Simulation summary

[r2SCAN meta-GGA] trigonal YInAlN₃ (No. 156), (0001) plane strained biaxially by -1%: computed direct band gap = 2.325 eV
[DFT (PBEsol)] orthorhombic Sn₂S₃Se (No. 44), (001) plane strained biaxially by -0.75%: computed direct band gap = 0.521 eV
[DFT (PBE)] orthorhombic Hf₂GeSiO₈ (No. 44): computed direct band gap = 2.264 eV
[HSE06 hybrid DFT] CdS (P63mc): computed direct band gap = 2.168 eV [experiment: CdS (sphalerite, F-43m): band gap 2.42 eV (298 K)]
[PBE0@PBE] tetragonal BaCaZr₂O₆ (No. 123): computed direct band gap = 5.926 eV
[mBJ] rhombohedral Ru₄Ge₃Si (No. 146), (0001) plane strained biaxially by -1%: computed direct band gap = 0.299 eV
[PW91] rhombohedral Cu₃TeS₃Cl (No. 160), (101̄0) plane strained biaxially by -1.6%: computed direct band gap = 0.843 eV
[PBE0@PBE] CdCl2 (P-3m1): computed direct band gap = 5.713 eV [experiment: CdCl2 (R-3m): band gap 6.4 eV (single crystal, near-normal-incidence reflectance)]
[optB88-vdW] trigonal Na₂CuCl₃ (No. 164): computed direct band gap = 1.964 eV
[PBE+U] cubic KBaTiBiO₆ (No. 216), P = 12 GPa: computed direct band gap = 1.065 eV
[DFT (PBE)] cubic Li₂O (No. 225), P = 6 GPa: computed direct band gap = 5.470 eV
[GW (G0W0 from PBE)] monoclinic SnPtS₄ (No. 10), (001) plane strained biaxially by -0.75%: computed direct band gap = 1.790 eV
[r2SCAN meta-GGA] CaAl2Si2-type BaCd₂As₂: computed direct band gap = 0.720 eV [experiment: band gap 0.73 eV (powder, photoluminescence)]
[rSCAN] GeGaSbTe4, sheet, +2.4% biaxial strain in its plane: computed direct band gap = 0.558 eV
[DFT (PBE)] orthorhombic RuP₂ (No. 58), lattice parameters set to RuAs₂ values: computed direct band gap = 0.730 eV
[HSE06 hybrid DFT] cubic Mg₃P₂ (No. 224): computed direct band gap = 1.875 eV [experiment: Mg3P2 (Ia-3): band gap 1.6 eV (approximate value)]
[revPBE] cubic SrCaTi₂O₆ (No. 225), lattice parameters set to SrPbTi₂O₆ values: computed direct band gap = 1.854 eV
[PBE+D3(BJ)] trigonal AlBN₂ (No. 164), P = 1.5 GPa: computed direct band gap = 1.885 eV
[HSE06@PBE] trigonal GeSi₂ (No. 164), (0001) plane strained biaxially by -2%: computed direct band gap = 2.229 eV
[GW (G0W0 from PBE)] orthorhombic MgZn₃O₄ (No. 38): computed direct band gap = 2.798 eV [experiment: MgZn3O4 (alloy, P63mc): band gap 3.83 eV (film, optical absorption)]
[GW (G0W0 from PBE)] monoclinic W₄SSe₇ (No. 6): computed direct band gap = 1.439 eV
[PBE0@PBE] rhombohedral K₂ClBr (No. 166), (0001) plane strained biaxially by -2%: computed direct band gap = 6.603 eV
[HSE03] tetragonal PbGeTi₂O₆ (No. 107): computed direct band gap = 3.671 eV
[HSE06 hybrid DFT] SnGeO₄, two-dimensional crystal, uniaxially strained by +1.6% along a shortest lattice vector: computed direct band gap = 4.758 eV
[DFT (PBE)] ZrSnS₄, two-dimensional crystal, biaxially strained in plane by -0.5%: computed direct band gap = 0.853 eV
[RPBE] monoclinic TiSi₃O₈ (No. 10): computed direct band gap = 1.296 eV
[DFT (PBEsol)] cubic ZnAl₂O₄ (No. 227), lattice parameters set to ZnGa₂O₄ values: computed direct band gap = 3.324 eV
[HSE06 hybrid DFT] orthorhombic In₃P₂As (No. 44), uniaxial strain ∥ [100]: +4.5%: computed direct band gap = 0.583 eV
[DFT (PBE)] rhombohedral CdZnTe₂ (No. 160), (0001) plane strained biaxially by +1%: computed direct band gap = 0.621 eV
[DFT (PBEsol)] Cr2O3 (R-3c): computed direct band gap = 1.456 eV [experiment: Cr2O3 (corundum, R-3c): smallest direct gap 3.2 eV (film, 300 K, UV-Vis-IR absorption)]
[HSE06@PBE] trigonal SnSi₅C₆ (No. 156): computed direct band gap = 3.421 eV
[HSE06@PBE] trigonal AlBP₂ (No. 156): computed direct band gap = 2.092 eV